{"compound": "Hf₅Si₄", "space_group": "P4₁2₁2, no. 92", "system": "antimony at the silicon position (SbSi) (site 1 of 2), substituted fraction x = 1/16", "method": "r2SCAN meta-GGA", "cell parameter a [angstrom]": 7.069, "c lattice constant [angstrom]": 12.91, "average distance from the impurity site to the 9 nearest atoms [angstrom]": 2.849, "volume change per atom [%]": 1.522}
{"compound": "Al₃Ga₃In₂Sb₈", "space_group": "P1, no. 1", "system": "arsenic at the antimony position (AsSb) (site 6 of 8), substituted fraction x = 1/16", "method": "r2SCAN meta-GGA", "cell parameter a [angstrom]": 4.385, "lattice parameter b [angstrom]": 7.614, "c lattice constant [angstrom]": 15.11, "average distance from the impurity site to the 4 nearest atoms [angstrom]": 2.570, "volume change per atom [%]": -1.332}
{"compound": "Ga2AlAs3", "space_group": "P3m1", "method": "r2SCAN meta-GGA", "cell parameter a [angstrom]": 4.010, "c lattice constant [angstrom]": 19.63}
{"compound": "Ge₂SeTe", "space_group": "P2₁/m, no. 11", "method": "rev-vdW-DF2", "cell parameter a [angstrom]": 4.267, "lattice parameter b [angstrom]": 4.085, "c lattice constant [angstrom]": 11.81, "density [g cm⁻³]": 5.708, "average nearest-neighbor distance [angstrom]": 2.689, "conventional-cell β [deg]": 96.04}
{"compound": "AlMn₂Ti", "space_group": "Fm3̄m, no. 225", "method": "r2SCAN meta-GGA", "remark": "doubtful", "cell parameter a [angstrom]": 5.988, "density [g cm⁻³]": 5.715, "average nearest-neighbor distance [angstrom]": 2.593, "minimum atomic pair distance r_min [angstrom]": 2.593}
{"compound": "AlZn₄Ca₂Ge₃", "space_group": "P4̄m2, no. 115", "system": "nickel at the zinc position (NiZn) (site 3 of 3), substituted fraction x = 1/16", "method": "r2SCAN meta-GGA", "cell parameter a [angstrom]": 4.135, "c lattice constant [angstrom]": 10.89, "average distance from the impurity site to the 5 nearest atoms [angstrom]": 2.393, "volume change per atom [%]": -1.406}
{"compound": "WMo3", "space_group": "P2/m", "method": "r2SCAN meta-GGA", "cell parameter a [angstrom]": 2.738, "lattice parameter b [angstrom]": 4.456, "c lattice constant [angstrom]": 5.230}
{"compound": "MgCdZn2O4", "space_group": "I-4", "method": "HSE06 hybrid DFT", "cell parameter a [angstrom]": 4.698, "c lattice constant [angstrom]": 9.323}
{"compound": "Y2V2O7", "space_group": "Fd-3m", "method": "r2SCAN meta-GGA", "cell parameter a [angstrom]": 9.996, "lab value": "a = 10.014 Å (X-ray diffraction)"}
{"compound": "Co₂ZrBSi", "space_group": "I4mm, no. 107", "system": "gallium at the boron position (GaB), substituted fraction x = 1/5", "method": "r2SCAN meta-GGA", "cell parameter a [angstrom]": 3.650, "c lattice constant [angstrom]": 9.125, "average distance from the impurity site to the 5 nearest atoms [angstrom]": 2.289, "volume change per atom [%]": 3.910}
{"compound": "KHBr2", "space_group": "P63/mmc", "method": "HSE06 hybrid DFT", "cell parameter a [angstrom]": 5.178, "c lattice constant [angstrom]": 12.88}
{"compound": "Al₂TeSe₄", "space_group": "I4/m, no. 87", "system": "chlorine at the selenium position (ClSe), substituted fraction x = 1/16", "method": "r2SCAN meta-GGA", "cell parameter a [angstrom]": 7.784, "c lattice constant [angstrom]": 6.315, "average distance from the impurity site to the 2 nearest atoms [angstrom]": 2.302, "volume change per atom [%]": 1.718}
{"compound": "MgRb₃H₅", "space_group": "I4/mcm, no. 140", "system": "antimony at the magnesium position (SbMg), substituted fraction x = 1/4", "method": "r2SCAN meta-GGA", "cell parameter a [angstrom]": 7.974, "c lattice constant [angstrom]": 12.39, "average distance from the impurity site to the 4 nearest atoms [angstrom]": 2.017, "volume change per atom [%]": 3.032}
{"compound": "In₂CuNi₂", "space_group": "P3̄m1, no. 164", "system": "cobalt at the copper position (CoCu), substituted fraction x = 1/6", "method": "DFT (PBEsol)", "cell parameter a [angstrom]": 4.113, "c lattice constant [angstrom]": 5.290, "average distance from the impurity site to the 6 nearest atoms [angstrom]": 2.448, "volume change per atom [%]": -0.178}
{"compound": "CoFe₇", "space_group": "P6̄m2, no. 187", "method": "DFT (PBEsol)", "cell parameter a [angstrom]": 2.428, "c lattice constant [angstrom]": 15.39, "density [g cm⁻³]": 9.507, "average nearest-neighbor distance [angstrom]": 2.373, "minimum atomic pair distance r_min [angstrom]": 2.361}
{"compound": "GaPdRhBa₂", "space_group": "P4/nmm, no. 129", "method": "r2SCAN meta-GGA", "cell parameter a [angstrom]": 4.493, "c lattice constant [angstrom]": 14.86}